Simulation summary

[DFT-PBEsol] GaAl2N3 (P6_3mc), -1% (0001) biaxial strain (remark: without LO-TO splitting): highest optical phonon frequency at Γ = 848 cm-1
[DFT-r2SCAN] LiB (P63/mmc), on the lattice of IrB (remark: doubtful; without LO-TO splitting): highest optical phonon frequency at Γ = 600 cm-1
[DFT-HSE06] Mg2BeS3 (Cc) (remark: without LO-TO splitting): highest optical phonon frequency at Γ = 515 cm-1
[DFT-r2SCAN] Hf2ScN (P6_3/mmc), ε = +2.4% along [11-20], all other strain components zero (remark: without LO-TO splitting): highest optical phonon frequency at Γ = 478 cm-1
[HISS] CaLa2Li3 (P4/mmm) (remark: without LO-TO splitting): highest optical phonon frequency at Γ = 306 cm-1
[DFT (LDA)] SO2 (Aea2) (remark: without LO-TO splitting): highest optical phonon frequency at Γ = 1204 cm-1 [lab value: highest zone-centre phonon = 1322 cm⁻¹ (infrared absorption)]
[DFT-HSE06] Ti3Mo2Pt (P4/mmm) (remark: without LO-TO splitting): highest optical phonon frequency at Γ = 300 cm-1
[PET-MAD-S 1.6 (machine-learned potential)] TaRu5Si4 (P4/mmm) (remark: without LO-TO splitting): highest optical phonon frequency at Γ = 432 cm-1
[DFT-HSE06] LaSc3S4 (Pm-3m), -0.75% (001) biaxial strain (remark: without LO-TO splitting): highest optical phonon frequency at Γ = 399 cm-1
[DFT-r2SCAN] alpha-Sn, +1.5% (001) biaxial strain (remark: without LO-TO splitting): highest optical phonon frequency at Γ = 185 cm-1 [lab value: Sn (diamond cubic (alpha-Sn), Fd-3m): highest zone-centre phonon = 198 cm⁻¹ (film, 300 K, Raman spectroscopy)]
[PET-OMat-S (machine-learned potential)] Sc3CoIn2 (P4/mmm), +2.4% (110) biaxial strain (remark: without LO-TO splitting): highest optical phonon frequency at Γ = 259 cm-1
[DFT-PBEsol] ordered Cd0.5Hg0.5O (I-42d) (remark: without LO-TO splitting): highest optical phonon frequency at Γ = 445 cm-1